Calculated properties

In experiments on SrAlGeH (P3m1), a = 4.242 Å (295 K, powder X-ray diffraction). DFT-r2SCAN predicts that SrAlGeH (P3m1) has a lattice parameter along the a axis of 4.240 Å and a length of lattice vector c of 4.984 Å.

DFT-r2SCAN predicts that Al substituting for Ti (6-fold site) in Ti3C2Si (P63/mmc) (1 in 24) has a lattice parameter along the a axis of 3.066 Å, a length of lattice vector c of 17.67 Å, a ⟨d⟩ from the doped site to its 6 NNs of 2.185 Å and a relative change in volume per atom of -0.094 %.

DFT-r2SCAN predicts that Zr4PtGa (I422) has a lattice parameter along the a axis of 6.709 Å, a length of lattice vector c of 5.404 Å, a ρ of 8.598 g cm⁻³, an average distance from each atom to its closest neighbor of 2.814 Å and a minimum interatomic distance of 2.702 Å.

DFT-r2SCAN gives Cd_Sn in kesterite-type CZTSe (1 in 4) a lattice parameter along the a axis of 5.677 Å, a length of lattice vector c of 11.43 Å, a ⟨d⟩ from the doped site to its 4 NNs of 2.620 Å and a relative change in volume per atom of -0.320 %.

DFT-r2SCAN gives Si3GeSn2 (P3m1) a lattice parameter along the a axis of 4.104 Å and a length of lattice vector c of 20.63 Å.

DFT-r2SCAN predicts that Ga8PGeAs5Sb (P1) (close pair) has a lattice parameter along the a axis of 8.018 Å, a lattice parameter b of 8.063 Å, a length of lattice vector c of 13.44 Å and a minimum distance between the two germanium atoms of 3.877 Å.

HSE06+D3 gives LaBiO2Br2 (P4mm) a lattice parameter along the a axis of 4.003 Å, a length of lattice vector c of 7.975 Å, a ρ of 7.013 g cm⁻³, an average distance from each atom to its closest neighbor of 2.631 Å and an average distance from Br to its 17 nearest neighbors of 3.614 Å.

DFT-r2SCAN gives Te substituting for Cu in stannite Cu2ZnGeS4 (I-42m) (1 in 8) a lattice parameter along the a axis of 5.325 Å, a length of lattice vector c of 10.86 Å, a ⟨d⟩ from the doped site to its 4 NNs of 2.745 Å and a relative change in volume per atom of 3.844 %.

Measurements on KLaS2 (R-3m) find a = 4.265, c = 21.929 Å (300 K, diffraction). DFT-PBEsol gives potassium lanthanum sulfide (R-3m) a lattice parameter along the a axis of 4.242 Å, a length of lattice vector c of 21.70 Å, a ρ of 3.567 g cm⁻³, an average distance from each atom to its closest neighbor of 2.966 Å and an average distance from La to its 6 nearest neighbors of 2.879 Å.

DFT-r2SCAN gives Si_Al (site 2 of 2) in InAl3As4 (Pmm2) (1 in 12) a lattice parameter along the a axis of 4.105 Å, a lattice parameter b of 8.158 Å, a length of lattice vector c of 5.757 Å, a ⟨d⟩ from the doped site to its 4 NNs of 2.426 Å and a relative change in volume per atom of -0.139 %.

DFT-r2SCAN predicts that Pb_Ga in MnCu2Ga (P4/mmm) (1 in 8) has a lattice parameter along the a axis of 3.760 Å, a length of lattice vector c of 3.742 Å, a ⟨d⟩ from the doped site to its 12 NNs of 2.747 Å and a relative change in volume per atom of 3.150 %.

DFT-r2SCAN predicts that Tl substituting for Hg in stannite Cu2HgGeTe4 (I-42m) (1 in 4) has a lattice parameter along the a axis of 6.238 Å, a length of lattice vector c of 11.95 Å, a ⟨d⟩ from the doped site to its 4 NNs of 2.981 Å and a relative change in volume per atom of 1.343 %.

DFT-PBEsol predicts that Fe substituting for Co in Sc3CoPd2 (P4/mmm) (1 in 4) has a lattice parameter along the a axis of 3.149 Å, a length of lattice vector c of 9.928 Å, a ⟨d⟩ from the doped site to its 8 NNs of 2.686 Å and a relative change in volume per atom of -0.419 %.

DFT-r2SCAN predicts that Sc3NiZn2 (P2/m) has a lattice parameter along the a axis of 4.655 Å, a lattice parameter b of 3.258 Å, a length of lattice vector c of 7.284 Å, a ρ of 5.144 g cm⁻³, an average distance from each atom to its closest neighbor of 2.774 Å and an average distance from Sc to its 14 nearest neighbors of 3.021 Å.

DFT-r2SCAN gives Zn_Si (4-fold site) in IrNiSi4 (R-3m) (1 in 16) a lattice parameter along the a axis of 3.907 Å, a length of lattice vector c of 19.33 Å, a ⟨d⟩ from the doped site to its 4 NNs of 2.481 Å and a relative change in volume per atom of 0.295 %.

DFT-r2SCAN gives LaRh2GaGe (I4mm) a lattice parameter along the a axis of 4.243 Å and a length of lattice vector c of 10.44 Å.